crystal; space group; system; experiment; method; remark; result
TlBiSe2; R-3m; -; -; r2SCAN's bands fitted to HSE06's (with spin-orbit coupling); -; band gap used in the calculation (HSE06 with spin-orbit coupling) 0.17 eV
As1 P3 Sn2 Zn2; C2; (310)-oriented surface; -; DFT (r2SCAN); may be polar; γ_surf 0.88 J m-2
Ni1 O4 V1; C2/c; -; -; DFT (r2SCAN); -; magnetic moment 0.00 μB/atom
Mo2 Ru1 Se4; P1; -; -; r2SCAN+rVV10; -; cell volume per atom 21.1 Å³/atom
Mo1 N3 Y1; C2/c; -; -; HSE06, with r2SCAN's spin-orbit correction; -; calculated photodiode E_g 3.01 eV
Ga2 P4 Sn1 Zn1; I-42m; -; -; HSE06 with spin-orbit coupling where it matters, over all directions; -; effective mass of electrons 0.58 m_0
chalcopyrite cadmium germanium diphosphide; -; -; thermal conductivity 11 W/(m K) (chalcopyrite, 300 K); r2SCAN+rVV10; -; "aa component of the lattice thermal conductivity tensor at room temperature (BTE with r2SCAN force constants) 14.13 W/mK; b-axis κ_l at room temperature obtained by solving the BTE with the r²SCAN functional 14.13 W/mK; c-axis lattice thermal conductivity at room temperature from the Boltzmann transport equation with r2SCAN 13.70 W/mK; phonon MFP at 50% of cumulative κ_L at room temperature from the Boltzmann transport equation with r2SCAN 316.2 nm; κ_L (avg., isotopically pure, 300 K, r2SCAN-BTE) 14.51 W/mK; 4ph scattering rate Γ_4ph normalised by the total rate for heat-carrying modes at room temperature (BTE with r2SCAN force constants) 13.0 %"
Cl1 O4 Sb3; P2/c; -; -; r2SCAN+rVV10; -; cell volume per atom 17.8 Å³/atom
Na2 O2 Sr1; P-3m1; -; -; G0W0 from r2SCAN; -; offset of the lowest direct bandgap above the fundamental bandgap in one-shot GW before excitonic corrections 0.00 eV
Bi1 Cu1 Te2; P3m1; (01-12)-oriented surface; -; r2SCAN+rVV10; -; γ_surf 0.39 J m-2
niobium disulphide (NbS2); P-6m2; -; -; Meep, on r2SCAN+rVV10; -; "wire-grid polarizer extinction ratio at 365 nm 20.5 dB; transmission of the wire grid at 365 nm 69 %"
Al4 Cd1 S1 Sb4; R3m; -; -; DFT (r2SCAN); -; bulk modulus 55 GPa
Ga1 Se1 Y2; Cmcm; temperature: 300, grain: 1; -; Boltzmann equation in the hybrid HSE06; "without scattering by electrons; metallic, and in good metals electrons carry most of the heat; the lattice part leaves out scattering by electrons, so may be too high"; "average lattice thermal conductivity at room temperature from the Boltzmann transport equation (HSE06) 11.03 W/mK; lowest principal lattice thermal conductivity (LTC) at room temperature from an HSE06 phonon BTE calculation 6.15 W/mK; κ_ph anisotropy ratio (max/min, 300 K, HSE06-BTE) 2.28; orientationally averaged lattice thermal conductivity κ_lat with grain-boundary scattering (d = 1 nm, T = 300 K, HSE06-BTE) 0.723 W/mK"
Nb2 Rh5; Cmmm; -; -; DFT (r2SCAN); -; "shear modulus μ 130 GPa; Young's modulus of elasticity 335 GPa"
K1 La1 O2; R-3m; -; volume 18.49 Å³/atom (diffraction); r2SCANh; -; cell volume per atom 18.5 Å³/atom
Cu2 Hf1 In1; Fm-3m; -; -; Meep, on r2SCAN; -; "wire-grid polarizer extinction ratio at 365 nm 32.4 dB; transmission of the wire grid at 365 nm 64 %"
Ba1 Ge2 Zn2; I4/mmm; -; -; DFT (r2SCAN); -; "mass density 6.35 g cm⁻³; decomposition energy (negative if stable) -32 meV/atom; cohesive energy 2.99 eV/atom; electronic density of states at the Fermi level N(E_F) 0.16 per eV per atom"
Cu13 Ni3; C2/m; (100)-oriented surface, without spin polarization; -; DFT (r2SCAN); -; γ_surf 1.70 J m-2
Ge1 Li2 Sr1 Te4; I-42m; -; -; phonons at Γ and the response to a field (r2SCAN+rVV10); -; "ε_s (AMSET input) 11.2; effective polar optical phonon energy 20 meV"
Rb2CuTaTe4; Fddd; -; -; DFT (r2SCAN); -; bulk modulus 15 GPa
sodium octahydridotriborate (NaB3H8); Pmn2_1; -; -; r2SCAN+rVV10; -; "mass density 1.10 g cm⁻³; decomposition energy (negative if stable) 56 meV/atom; cohesive energy 3.44 eV/atom"
Bi1 Pt1 S1; P2_13; -; -; hybrid DFT (HSE06); -; calculated E_g 0.00 eV
spinel CdIn2O4; Fd-3m; -; density 6.92 g/cm³ (spinel, powder); DFT (r2SCAN); -; "mass density 6.93 g cm⁻³; decomposition energy (negative if stable) -17 meV/atom; cohesive energy 4.16 eV/atom"
LuInO3; P63cm; -; -; r2SCAN+rVV10; -; formation energy from the elements -2.88 eV/atom
Mg1 S3 Zn2; Cmc2_1; -; -; HSEsol; without LO-TO splitting; top zone-centre optical mode 357 cm^-1
In3Se2S2; C2/m; -; -; linear response in r2SCAN; -; electron-phonon coupling strength 0.66
Bi6 Mo1 O12; R-3; temperature: 900, bands: hse06, doping: 19; -; r2SCAN's bands fitted to HSE06's (with spin-orbit coupling); -; signed HSE06+SOC energy gap of the underlying bands (negative = overlap) 2.44 eV
Sb8 Te9; R-3m; -; volume 31.85 Å³/atom (293 K, diffraction); r2SCAN+rVV10; -; cell volume per atom 32.5 Å³/atom
ZnBeGe2N4; I-4; -; -; hybrid DFT (HSE06); -; "calculated minimum direct band gap 3.86 eV; mass density 5.60 g cm⁻³; decomposition energy (negative if stable) 46 meV/atom"
Ag1 Al1 Mg2 S4; Pmn2_1; -; -; hybrid DFT (HSE06); -; cell volume per atom 22.2 Å³/atom
O2 Sc5; C2/c; (100)-oriented surface; -; DFT (r2SCAN); -; γ_surf 1.36 J m-2
tribarium silicate (Ba3SiO5); I4/mcm; -; -; HSE06, of the electrons alone, at long wavelengths; -; "n_max − n_min 0.007; index of refraction (n) 1.848"